First-principles data

Compound	Space group	Case	Functional	Remark	Calculated energy band gap [eV]	experimental value
Ta2SnO6	C2/c	-	HSE06	-	3.0	-
Ir₂Pt₂Ni₃Al₇	No. 123	-	HISS	-	0.0	-
Ti₃RuRh₂	No. 123	-	TPSS	-	0.0	-
ordered Cd₀.₄Zn₀.₆S₀.₂Se₀.₈	No. 160	-	r²SCAN0	-	2.8	-
NbPdSi	No. 62	+2.4% biaxial strain in the (010) plane	r²SCAN+SOC	-	0.0	-
HCl	No. 62	at 3 GPa	HSE06+D3	-	7.4	-
Ag12Bi3Sn	P4/mmm	-	PBEsol	-	0.0	-
PbNiC2O6	R-3m	at 2.5 GPa	HSE06	doubtful: the k-points may have missed a band edge, or a crossing of bands	4.4	-
Mg₂AgF₅	No. 63	+2% biaxial strain in the (001) plane, other dimensions held	HSE06	-	4.4	-
KCN	No. 9	-	HSE06	-	7.0	-
RbMgCuTe₂	No. 119	-	r2SCAN	-	2.1	-
WSBr4	P-1	-	HSE12s	-	2.1	-
CaMg₂CrSe₄	No. 69	-	PBEsol	not the ground state; doubtful: it relaxed to a cell whose proportions differ from the given one's by over 8%	0.0	-
ordered Hf₀.₂₅Zr₀.₂₅Ti₁.₅Mn	No. 139	at 20 GPa	r²SCAN+rVV10+SOC	-	0.0	-
ScAgSe₂	No. 156	-	sX-LDA	-	2.0	-
Na₂YScTe₄	No. 10	-	WC	-	0.8	-
Pt₅NiZn₄	No. 123	-	TASK	-	0.0	-
Zr₂SnS₆	No. 164	-2.4% biaxial strain in the (0001) plane	r2SCAN	-	1.1	-
Ag₂CuInS₄	No. 121	+1.6% biaxial strain in the (001) plane	HSE06	-	0.0	-
C₁₆H₂₄Br₄CuN₂	No. 5	on the lattice of C16H24Cl4CuN2	TPSSh	-	1.6	-
Cu2Sb-type MnAlGe	No. 129	-2.25% biaxial strain in the (001) plane, other dimensions held	HSE06	-	0.0	unstrained MnAlGe (P4/nmm): band gap 0 eV (metallic, no gap)
Ga4BPAs4	Imm2	-	rev-vdW-DF2	-	0.3	-
Zr₂W₂N₃	No. 12	-	r2SCAN	-	0.0	-
ordered Sr₀.₅Ca₀.₅Se₂	No. 12	-	HSE06	-	0.0	-